PbZrS3 [Pnma] by r²SCAN => formation energy from the elements -1.32 eV atom⁻¹
VO2Cl [Ima2] by r2SCAN+U => formation energy from the elements -1.88 eV atom⁻¹ [experiment: VO2Cl (phase not stated): formation enthalpy = -776.6 kJ/mol (298 K)]
Ag2CaZrO4 [C2/m] by PBE => formation energy from the elements -2.08 eV atom⁻¹
ordered CdI0.5Cl1.5 [P-3m1] by HSEsol => formation energy from the elements -1.10 eV atom⁻¹
Ca4Cu3Be5 [P-6m2] by r²SCAN => formation energy from the elements 0.13 eV atom⁻¹
KYSe2 [R-3m] by r2SCAN+rVV10 => formation energy from the elements -2.06 eV atom⁻¹
ZnCo4Fe3O8 [Pmm2] by r²SCAN => formation energy from the elements -1.21 eV atom⁻¹
Sc2O3 [C2/m] by PBE => formation energy from the elements -3.42 eV atom⁻¹ [experiment: Sc2O3 (Ia-3): formation enthalpy = -1908 kJ/mol, or -3.956 eV/atom (298 K, Kubaschewski thermochemical tables)]